When ZrTiO4 (space group Pmmm) (+2% uniaxial strain along [001], other dimensions held) is calculated with DFT (PBE) (remark: doubtful), the m_e* is 1.12 mₑ.
When In7GaTeSe7 (space group P3m1) (shear strain of +1.5% between the [11-20] and [1-100] directions) is calculated with rev-vdW-DF2, the ⟨d_NN⟩ is 2.664 Å, the shortest center-to-vertex distance in the In coordination polyhedron is 2.631 Å and the longest In–neighbour distance in the first coordination sphere is 2.811 Å.
We ran SevenNet-l3i5 (machine-learned potential) on PtAu (space group R-3m) and found that its elastic stiffness constant C44 is 27.95 GPa, its Hill-averaged Poisson ratio is 0.403, its v_L (polycrystal) is 3.549 km/s, its polycrystalline shear wave velocity is 1.433 km/s and its elastic Debye temperature θ_D is 188.6 K.
We ran DFT (PBEsol) on a two-dimensional (2D) nanosheet of LiS4Br and found that its vacuum work function is 5.5 eV.
When D03 Fe3Si is calculated with PET-OMat-S (machine-learned potential), the E_form is -0.3 eV per atom. In experiments on Fe3Si (Fm-3m), the formation enthalpy is -80.39 kJ/mol (298 K, calorimetry by Körber and Oelsen).
We ran rev-vdW-DF2 on Mo2S2SeTe (space group P3m1) and found that its unit-cell edge length a is 3.291 Å, its cell parameter along the c axis is 12.96 Å, its density is 6.316 g/cm³ and its ⟨d_NN⟩ is 2.493 Å.
When TiO2 (space group P3_121) is calculated with DFT (PBE), the lowest Γ-point phonon frequency excluding acoustic modes (imaginary reported as negative) is 25.27 cm-1, the mean electronic dielectric constant ε_∞ is 3.657, the direction-averaged n(0) is 1.912 and the birefringence (n_e − n_o) is 0.036. In experiments on TiO2 (phase not stated), the refractive index is 2.71 (average index). In experiments on TiO2 (rutile, P42/mnm), the electronic permittivity is 7 (single crystal, direction not clearly stated) and the size of the birefringence is 0.287 (visible).
We ran PBE0 on Ga6PAs5 (space group P3m1) (in the unit cell of Al6PAs5) and found that its calculated direct gap E_g,dir is 2.153 eV.
When NbGe2Sb (space group R3m) is calculated with DFT (PBEsol), the density is 7.432 g/cm³, the ⟨d_NN⟩ is 2.634 Å, the unit-cell edge length a is 3.658 Å, the cell parameter along the c axis is 20.81 Å and the average distance from the Nb site to its 7 nearest neighbors is 2.763 Å.
We ran r2SCAN meta-GGA on Mg3Zn3Al4N8 (space group C2) (-3% [010] uniaxial strain) and found that its longest Mg–neighbour distance in the first coordination sphere is 2.419 Å and its mean lateral strain ε_lat is 1.326 %.
We ran PET-MAD-S 1.6+D3(BJ) (machine-learned potential) on Ru4Ge3Si (space group R3) and found that its E_form is -0.4 eV per atom.
When Pt2PdNiSi4 (space group Pm) ((001) biaxial strain, ε = -1.5%) is calculated with DFT (PBEsol), the longest Pd–neighbour distance in the first coordination sphere is 2.875 Å and the strain perpendicular to the (001) plane is 1.587 %.
When Ba4PdO6 (space group R-3c) is calculated with HSE06@PBE, the calculated direct gap E_g,dir is 2.826 eV.
We ran PBE+D3(BJ) on NbMoS2Se2 (space group P3m1) and found that its average volume per atom is 19 A^3/atom.
We ran DFT (PBEsol) on α-quartz SiO2 (+1.5% [0001] uniaxial strain) and found that its mean lateral strain ε_lat is -0.150 %.
When GeSi7C8 (space group P3m1) is calculated with r2SCAN meta-GGA, the hole effective mass (harmonic mean over directions) is 0.598 mₑ.
We ran PET-OMAD-S (machine-learned potential) on Lu2CoRu5B4 (space group Cmmm) ((010) biaxial strain, ε = +2%) and found that its average volume per atom is 13 A^3/atom.
When InGaAlSb3 (space group P3m1) (+3.6% uniaxial strain along [11-20], other dimensions held) is calculated with DFT (PBE), the E(ε) − E(0) is 9.678 meV/atom and the tension-positive uniaxial stress is 2.575 GPa.
We ran DFT (PBEsol) on ScAl5N6 (space group R3) (remark: doubtful) and found that its hole effective mass (harmonic mean over directions) is 0.766 mₑ.
We ran DFT (PBEsol) on InScO3 (space group R3c) (at 15 GPa) (remark: doubtful) and found that its hole effective mass (harmonic mean over directions) is 1.902 mₑ.
When ZrWMo2N4 (space group P-3m1) ((11-20) biaxial strain, ε = -0.5%) is calculated with DFT (PBE), the strain perpendicular to the (11-20) plane is 0.376 %.
We ran DFT (PBEsol) on HfSiO4 (space group Fmmm) (in the unit cell of TiSiO4) and found that its m_e* is 0.73 mₑ.
We ran HSE06@PBE on Mg2CdZnO4 (space group P4/mmm) ((100) biaxial strain, ε = -1%) and found that its calculated direct gap E_g,dir is 3.626 eV.
When SnC (space group R3m) ((0001) biaxial strain, ε = -0.75%) is calculated with PET-MAD-S 1.6+D3(BJ) (machine-learned potential), the E(ε) − E(0) is 1.955 meV/atom and the average in-plane normal stress (+ tensile, − compressive) is -2.627 GPa.